{"compound": "Mn3Sb2", "space_group": "P42/mcm, #132", "method": "DFT (r2SCAN)", "formation energy per atom [eV atom⁻¹]": -0.14}
{"compound": "W3Al2N6", "space_group": "P63/mcm, #193", "method": "DFT (r2SCAN)", "modulus of elasticity in shear [GPa]": 216, "elastic modulus [GPa]": 523}
{"compound": "Sc3Li2P3S", "space_group": "R3m, #160", "method": "DFT (r2SCAN)", "calculated density [g/cc]": 2.85, "energy relative to the most stable decomposition products [meV atom⁻¹]": 84, "D(E_F) [per eV per atom]": 0.07}
{"compound": "Bi2AlIn", "space_group": "P2/m, #10", "method": "r²SCAN+rVV10", "average volume per atom [Å^3/atom]": 33.5}
{"compound": "FeCuBaF6", "space_group": "Pnma, #62", "method": "r²SCAN+U", "average volume per atom [Å^3/atom]": 13.8}
{"compound": "Ga2SrAs2O7", "space_group": "R32, #155", "method": "DFT (r2SCAN)", "calculated density [g/cc]": 4.18, "energy relative to the most stable decomposition products [meV atom⁻¹]": 10, "energy of cohesion [eV atom⁻¹]": 4.77}
{"compound": "PtLa2Se", "space_group": "Cmcm, #63", "system": "(010) slab", "method": "DFT (r2SCAN)", "workfunction [eV]": 2.63}
{"compound": "MoMnKO4F", "space_group": "C2/c, #15", "method": "DFT (r2SCAN)", "calculated density [g/cc]": 3.56, "energy relative to the most stable decomposition products [meV atom⁻¹]": 58, "energy of cohesion [eV atom⁻¹]": 5.07}
{"compound": "rhombohedral Al4C3", "space_group": "R-3m", "measured": "volume = 11.42 Å³/atom (diffraction)", "method": "r²SCAN+rVV10", "average volume per atom [Å^3/atom]": 11.4}
{"compound": "AuO", "space_group": "P21/c, #14", "system": "no spin", "method": "r²SCAN+rVV10", "average volume per atom [Å^3/atom]": 14.4}
{"compound": "cristobalite-type boron orthophosphate", "space_group": "I-4, #82", "measured": "density = 2.81 g/cm³", "method": "r²SCAN+rVV10", "calculated density [g/cc]": 2.85, "energy relative to the most stable decomposition products [meV atom⁻¹]": -182, "energy of cohesion [eV atom⁻¹]": 6.06}
{"compound": "WTi2CoN5", "space_group": "Cmc21, #36", "method": "DFT (r2SCAN)", "average volume per atom [Å^3/atom]": 10.8}
{"compound": "CoTi2Te5", "space_group": "P63/mmc", "method": "r²SCAN+rVV10", "formation energy per atom [eV atom⁻¹]": -0.52}
{"compound": "AlSc2BiTe5", "space_group": "P3m1, #156", "method": "r²SCAN+rVV10", "calculated density [g/cc]": 5.67, "energy relative to the most stable decomposition products [meV atom⁻¹]": 38, "energy of cohesion [eV atom⁻¹]": 3.97, "D(E_F) [per eV per atom]": 0.06}
{"compound": "Fe2Sr3B4C4AsP", "space_group": "Aea2, #41", "method": "DFT (r2SCAN)", "energy relative to the most stable decomposition products [meV atom⁻¹]": 68, "D(E_F) [per eV per atom]": 0.05}
{"compound": "Ti4HfMnN5", "space_group": "P4/nmm, #129", "method": "DFT (r2SCAN)", "magnetic moment [μB/atom]": 0.00}